La2BiSbO4Te2 [Amm2] / HSE12 / calculated band gap: 1.56 eV
InAlPSb [P-4m2] / HSE (remark: doubtful: it includes the strain energy of another functional's geometry) / energy of formation: -0.31 eV/atom
AsAl4B3N8 [P3m1] / r2SCAN+D3(BJ) / volume: 13.1 Å³/atom
Ag5Pt4Ni [Pmmm] / MACE-MPA-0 (machine-learned potential) / bulk modulus: 133 GPa
TiCo7 [P-6m2] / PBEsol+SOC (remark: doubtful) / net moment: 1.02 μB/atom
FeIr8 [I4/mmm], +1% biaxial strain in the (001) plane / HSE / calculated band gap: 0.00 eV
Y3Ta2N5O2 [I4/mmm], at 15 GPa / GGA-PBEsol (remark: doubtful: the gap is so narrow that the bands may be inverted) / hole mass (harmonic mean over directions): 0.122 m_e
C7H5NS5 [P-1], under uniaxial strain of -1.5% in the [100] direction / HISS (remark: doubtful) / hole mass (harmonic mean over directions): 1.647 m_e
VGe2 [P6222] / r²SCAN (remark: doubtful: two programs disagree under PBEsol) / extinction coefficient at 589 nm: 3.023
C6H4BrNO [P21/c], under 6 GPa pressure / HSE06+D3 / volume: 9.5 Å³/atom; vs measured: C6H4BrNO (P21/c) at ambient pressure: volume = 12.52 Å³/atom (290 K, diffraction)
Ti3WAlCo [Amm2] / PET-OMat-S (machine-learned potential) (remark: without LO-TO splitting) / top optical phonon: 346 cm-1
RuInF6 [R-3m] / PBEsol+DMFT (remark: not the ground state) / largest lasting moment of a d shell in the paramagnet: 2.710 μB / largest instantaneous moment of a d shell: 2.900 μB
C5H5Br2N [Pca21], at 4.5 GPa / r2SCAN+D3(BJ) (remark: without LO-TO splitting) / top optical phonon: 3258 cm-1
Y4Hf3 [I4/mmm], biaxially strained by +2% in the (001) plane / r²SCAN / strain normal to the (001) plane: -2.892 %
AgSc4AlSe8 [P-42m] / OFR2 / mean electron mass: 3.53 m_e
CdB2O4 [I4/m], -1.2% uniaxial strain along [001] / HSE / calculated smallest direct gap: 5.202 eV / hole mass (harmonic mean over directions): 1.541 m_e / energy relative to the unstrained cell: 2.088 meV/atom / uniaxial stress, positive in tension: -4.745 GPa